Calculated properties

- Al2MnCu (space group P4/mmm), (110) surface, 4.0 Å film: PBE surface energy 1.44 J/m²
- InAlS3 (space group R32), Ge substituting for In, 1 in 6: PBE lattice constant a 6.364 Å, lattice constant c 17.07 Å, mean distance from the doped site to its 6 nearest neighbours 2.589 Å, change in volume per atom -0.803 %
- BiSbSTe2 (space group R3m): PBE+D3(BJ) lattice constant a 4.194 Å, lattice constant c 29.14 Å, density 6.936 g/cm³, mean distance to the nearest neighbour 2.964 Å, mean spacing of the layers 9.712 Å
- MgSn2O3 (space group P21/m), Au substituting for Mg, 1 in 4: PBE theoretical widest gap near the Fermi level 0.416 eV, theoretical gap between filled and empty levels 0.416 eV
- alpha-PbO, 2D sheet, 2 layers thick: PBE0@PBE electron affinity 1.81 eV
- orthorhombic SiGe(1 0 0) surface (space group Iba2, no. 45), H-capped slab of thickness 10.2 Å: rev-vdW-DF2 electron affinity 4.17 eV
- orthorhombic WTa₂(0 1 0) surface (space group Fmmm, no. 69), film 9.2 angstroms in thickness: PBEsol surface energy 2.85 J/m²
- trigonal CaZn₂Sb₂ (space group P3̄m1, no. 164), Bi dopant on a Ca site, 1 in every 6 substituted: r2SCAN (remark: doubtful: it includes the strain energy of another functional's geometry) substitution energy 3.60 eV
- ilmenite-type MgGeO₃(112̄0) surface (space group R3̄, no. 148), film 4.9 angstroms in thickness: HSE06@PBE electron affinity 3.68 eV
- MnP-type PdSi (space group Pnma), (100) surface, 8.4 Å film: r2SCAN density of states within about 0.2 eV of the Fermi level 0.340 states/eV per atom
- trigonal In₂BAs₃ (space group P3m1, no. 156), Zn dopant on a B site, at a (0001) biaxial strain of +3% (ordered structure's axes), site fraction 1/4: SevenNet-0 (machine-learned potential) (remark: doubtful: the cells may differ in a second way, such as a distortion that only some of them made, so their differences needn't come from the stated change) substitution energy -3.06 eV
- GeBi2Te4 (space group R-3m), sheet, 2 layers: LDA theoretical band gap 0.63 eV [measured: bulk GeBi2Te4 (R-3m): band gap = 0.23 eV]
- orthorhombic ZrHf₃O₈(0 1 0) surface (space group Cmmm, no. 65), film 10.4 angstroms in thickness: PBE ionization potential 6.94 eV
- hexagonal InTe (space group P6₃/mmc, no. 194): r²SCAN+D3(BJ) lattice constant a 4.314 Å, lattice constant c 17.92 Å, density 5.574 g/cm³, mean distance to the nearest neighbour 2.813 Å, mean spacing of the layers 8.961 Å [measured: InTe (I4/mcm): density = 6.29 g/cm³ (298 K)]
- zincblende HgSe(1 1 0) surface (space group F4̄3m, no. 216), film 6.5 angstroms in thickness: PBEsol+D3 electron affinity 4.45 eV
- C, P substitutional in a sheet, with 1.39% phosphorus: PW91 (remark: doubtful) work function 4.34 eV
- hexagonal InGaSe₂ (space group P6̄m2, no. 187), Pb dopant on an In site, with 12.5% lead: r²SCAN+D3(BJ) (remark: doubtful: the moment doesn't fit the electron count, so bands are partly filled on this k-mesh) theoretical gap between filled and empty levels 0.000 eV
- GaAlO3 (space group R32), neutral Al-on-Ga antisite, 40-atom cell: HSE06@PBE theoretical widest gap near the Fermi level 5.557 eV, theoretical gap between filled and empty levels 5.557 eV [measured: GaAlO3 (alloy, R-3c): band gap = 6.45 eV (film, XPS energy-loss onset)]
- monoclinic Pb₄SnSe₄Te (space group Cm, no. 8), neutral Sn-on-Se antisite defect (site 4 of 4), 30 atoms/cell: PBEsol mean outward shift of the defect site's first shell of neighbours 0.017 Å, largest shift of a host atom 0.059 Å
- HfZrNbN3 (space group I4mm), neutral Nb-on-Hf antisite, 30-atom cell: r²SCAN+rVV10 density of states within about 0.4 eV of the Fermi level 0.308 states/eV per atom
- TiMo2 (space group Fmmm), Zr substituting for Ti, 8.33% Zr: PBEsol lattice constant a 3.134 Å, lattice constant b 4.521 Å, lattice constant c 13.16 Å, mean distance from the doped site to its 8 nearest neighbours 2.769 Å, change in volume per atom 0.908 %
- orthorhombic Ca₃SiO (space group Imma, no. 74), N dopant on an O site, with 12.5% nitrogen: PW91 theoretical gap between filled and empty levels 0.000 eV
- trigonal RuCu₂Al₆ (space group P3̄m1, no. 164), Pd dopant on a Cu site, 1 in every 8 substituted: PBEsol substitution energy -1.29 eV
- HfSiO4 (space group I41/amd), (110) surface, 9.3 Å film: HSE06@PBE electron affinity 2.88 eV